{"formula": "MnTiO3", "sg": "R3c", "xc": "r2SCAN", "magnetic polarization (J = μ_0M) from r2SCAN [T]": 0.00}
{"formula": "Rb3TlI4(0001) surface", "sg": "R-3m", "xc": "r2SCAN+rVV10", "surface energy γ [J/m2]": 0.24}
{"formula": "Ca2MgO3", "sg": "Cmc21", "xc": "r2SCAN", "ρ [g cm⁻³]": 3.21, "energy relative to the most stable decomposition products [meV/atom]": 55, "E_coh [eV/atom]": 5.48}
{"formula": "HfNbMn3Zn", "sg": "P63mc", "xc": "r2SCAN", "ρ [g cm⁻³]": 8.94, "energy relative to the most stable decomposition products [meV/atom]": 37, "E_coh [eV/atom]": 4.12, "density of states at the Fermi level [per eV per atom]": 0.74}
{"formula": "Ga2GeSb", "sg": "R3m", "case": "non-spin-polarized", "xc": "r2SCAN+rVV10", "ΔHf [eV/atom]": -0.04}
{"formula": "ScNiPt", "sg": "Pnma", "xc": "r2SCAN", "largest atom-resolved magnetic moment [μB]": 0.36, "volume magnetization μ0M [T]": 0.09, "absolute spin polarisation at the Fermi level [%]": 45, "energy by which FM order is favored over the best competing order [meV per magnetic atom]": 6.5}
{"formula": "ZrRh2Pt5Al4", "sg": "I4/mmm", "xc": "r2SCAN", "ΔHf [eV/atom]": -1.10}
{"formula": "Sc2B", "sg": "Pmmm", "xc": "r2SCAN", "remark": "the magnetic order is undecided", "total magnetic moment per atom [μB/atom]": 0.13}
{"formula": "Tl2Hg3Te4", "sg": "Pmc21", "xc": "r2SCAN+rVV10", "average volume per atom [Å³/atom]": 32.3, "expt.": "Tl2Hg3Te4 (C2/c): volume 31.42 Å³/atom (293 K, diffraction)"}
{"formula": "Ta2NbFe4Al", "sg": "P4/mmm", "xc": "r2SCAN", "ΔHf [eV/atom]": -0.10}
{"formula": "Cu2GaAlS4", "sg": "I-4", "xc": "AFQMC on cohesion (against r2SCAN)", "AFQMC correction to the cohesive energy [eV/atom]": 0.04}
{"formula": "TiMnH(001) surface", "sg": "P4/nmm", "xc": "r2SCAN", "WF [eV]": 3.93}
{"formula": "Ti3PtP2", "sg": "Pmc21", "xc": "r2SCAN+rVV10", "ΔHf [eV/atom]": -1.15}
{"formula": "Ba2Ag2PbBi2Te4", "sg": "R-3m", "xc": "r2SCANh", "computed minimum direct energy gap [eV]": 0.33, "ρ [g cm⁻³]": 6.69, "energy relative to the most stable decomposition products [meV/atom]": 59}
{"formula": "CuNiO2", "sg": "Cmcm", "xc": "r2SCAN+U", "average volume per atom [Å³/atom]": 9.7}
{"formula": "ZrMn2Ir3", "sg": "P-3m1", "xc": "r2SCAN", "largest atom-resolved magnetic moment [μB]": 3.77, "volume magnetization μ0M [T]": 0.04, "absolute spin polarisation at the Fermi level [%]": 20, "energy by which FM order is favored over the best competing order [meV per magnetic atom]": -137}
{"formula": "Na2GaNb2N5", "sg": "P3m1", "xc": "r2SCAN", "ρ [g cm⁻³]": 5.19, "energy relative to the most stable decomposition products [meV/atom]": 53, "E_coh [eV/atom]": 5.06}
{"formula": "Fe2GeO5(010) surface", "sg": "Pmc21", "xc": "r2SCAN", "surface energy γ [J/m2]": 0.57}
{"formula": "Ge3SiTe5", "sg": "P3m1", "xc": "r2SCAN+rVV10", "average volume per atom [Å³/atom]": 27.4}
{"formula": "Ni9N", "sg": "P312", "xc": "r2SCAN", "remark": "the magnetic order is undecided", "largest atom-resolved magnetic moment [μB]": 0.84, "volume magnetization μ0M [T]": 0.49, "absolute spin polarisation at the Fermi level [%]": 58, "energy by which FM order is favored over the best competing order [meV per magnetic atom]": 0.0}
{"formula": "K2RuO2", "sg": "I4/mmm", "xc": "r2SCAN", "ΔHf [eV/atom]": -0.99}
{"formula": "CoMnTe", "sg": "F-43m", "xc": "r2SCAN", "ρ [g cm⁻³]": 8.03, "energy relative to the most stable decomposition products [meV/atom]": 257, "E_coh [eV/atom]": 3.56, "density of states at the Fermi level [per eV per atom]": 0.41}
{"formula": "Ag2ZnCoS3", "sg": "Pm", "xc": "r2SCAN+rVV10", "ΔHf [eV/atom]": -0.44}
{"formula": "Rb3LiGe2Si2", "sg": "Pnma", "xc": "HSE06", "computed Eg [eV]": 1.87}